DFT results

Crystal	Symmetry	Case	Method	Remark	Result	expt.
RbKRhF6	F-43m	+1.5% uniaxial strain along [001], other dimensions held	DFT (PBE)	-	D(E) averaged from about 0.2 eV below to about 0.2 eV above E_F 0.804 states/eV per atom; degree of spin polarisation around E_F -99.61 %; largest on-site spin moment 0.679 μ_B	-
CuPt-ordered InGaAs2	-	-	DFT (PBE)	without LO-TO splitting	ω_max(Γ) 238 1/cm	-
BaAg2S2	P-3m1	-	PET-OMAD-S+D3(BJ) (machine-learned potential)	-	C44 10.89 GPa; ν_H 0.374; longitudinal acoustic velocity (polycrystalline average) 3.818 km s⁻¹; transverse sound velocity v_t of the polycrystalline aggregate 1.713 km s⁻¹; θ_D from the mean sound velocity 205.6 K	-
GeIn3SbSe7	P3m1	-	rVV10	-	mean atomic volume 26.5 A^3/atom	-
InGa3N3As	Cm	-	DFT (r2SCAN)	doubtful: it includes the strain energy of another functional's geometry	E_f -0.20 eV/atom	-
TaWMoAs3	P-6m2	-	DFT (PBEsol)	-	mean atomic volume 16.2 A^3/atom	-
PtNi3Si4	P21	-	MACE-MPA-0 (machine-learned potential)	-	mean atomic volume 13.0 A^3/atom	-
BaCaAs	I4/mmm	-	DFT (PBEsol)	-	mean atomic volume 30.1 A^3/atom	-
NbW3S8	-	sheet, -1.2% uniaxial strain along a shortest lattice vector	DFT (PBEsol)	-	in-plane lateral strain 0.273 %	-
RbNaO	P4/nmm	under 6 GPa	WC	-	calculated electronic band gap 1.63 eV	-
GaAl5P3As3	P3m1	-	DFT (r2SCAN)	-	mean atomic volume 21.6 A^3/atom	-
CdZnAl4O8	F-43m	[110] axis strained uniaxially by +1.5%	DFT-LDA	-	CBM effective mass 0.31 m0	-
Mg3Zn3Ga4N8	C2	cell parameters taken from Mg3Zn3Al4N8	DFT (r2SCAN)	-	average distance from each atom to its closest neighbor 1.959 Å; mean Ga-site bond distance (CN = 4) 1.956 Å	-
Ge2N2O	Cmc21	(001)-plane biaxial strain: +1%	PW91	-	harmonic average of the effective mass of holes over crystal directions 1.583 m0	-
CdF2 (cadmium fluoride)	P42/mnm	-	PBE+D3(BJ)	doubtful	mean atomic volume 15.7 A^3/atom	CdF2 (Fm-3m): volume 13.03 Å³/atom (diffraction)
Cd2Sn2S3Se	Pm	-	MACE-MPA-0 (machine-learned potential)	without LO-TO splitting	ω_max(Γ) 217 1/cm	-
HfTi2VSi4	Pmmm	-	DFT (PBE)	-	E_f -0.42 eV/atom	-
In3Ag5O4	Cm	-	rev-vdW-DF2	-	E_f -0.33 eV/atom	-
Pd3CuSn4	P-3m1	-	DFT (r2SCAN)	-	D(E) averaged from about 0.2 eV below to about 0.2 eV above E_F 0.366 states/eV per atom	-
Fe4BiP	P4mm	-	DFT (PBE)	-	E_f 0.14 eV/atom	-
WTi3Si3Ge	Pm	(001)-plane biaxial strain: -1.2%	DFT (r2SCAN)	-	mean atomic volume 14.8 A^3/atom	-
Ga4AsSb3	Amm2	-	DFT (PBE)	-	a 4.316 Å; b lattice parameter 8.630 Å; c-axis lattice parameter 12.20 Å; calculated density 5.254 g cm⁻³; average distance from each atom to its closest neighbor 2.596 Å	-
B3NP2	P3m1	-	PET-MAD-S 1.6 (machine-learned potential)	without LO-TO splitting	ω_max(Γ) 1018 1/cm	-
Ga2PAs	P3m1	ordered, space group P3m1, 33% unlike pairs	DFT (PBEsol)	doubtful: it includes the strain energy of another functional's geometry	E_f -0.34 eV/atom	-
cubic trivanadium silicide	-	cell parameters taken from V3Ge	MS2	-	calculated electronic band gap 0.00 eV	unstrained V3Si (Pm-3n): band gap 0 eV (a metal, no gap)
Ge7Si	Pmn21	-	PBEsol+SOC	-	calculated electronic band gap 0.00 eV	-
HfZrSe4	P-3m1	[1-100]–[11-20] shear strain: +3.6%	PBE+D3(BJ)	-	energy relative to the unstrained structure 4.627 meV per atom; shear stress τ 1.690 GPa	-
CsCl-type LiAg	Pm-3m	[110] axis strained by +2%, remaining dimensions unchanged	DFT (PBE)	-	D(E) averaged from about 0.2 eV below to about 0.2 eV above E_F 0.294 states/eV per atom	-
Zn2NCl	P3m1	-	DFT (PBEsol)	-	calculated density 4.538 g cm⁻³; average distance from each atom to its closest neighbor 2.039 Å; a 3.419 Å; c-axis lattice parameter 6.514 Å; mean first-shell distance at the Zn site 1.961 Å	-
HfTiC2	R-3m	-	DFT (r2SCAN)	-	mean atomic volume 11.3 A^3/atom	-
Pb5S2Se2Te	R-3m	-	DFT (PBEsol)	-	calculated density 8.163 g cm⁻³; average distance from each atom to its closest neighbor 3.020 Å; a 4.304 Å; c-axis lattice parameter 52.70 Å; mean Pb-site bond distance (CN = 6) 3.045 Å	-
Sr2ScMn3O7	Pmmm	-	PBE+U	-	a 3.748 Å; b lattice parameter 3.977 Å; c-axis lattice parameter 11.64 Å	-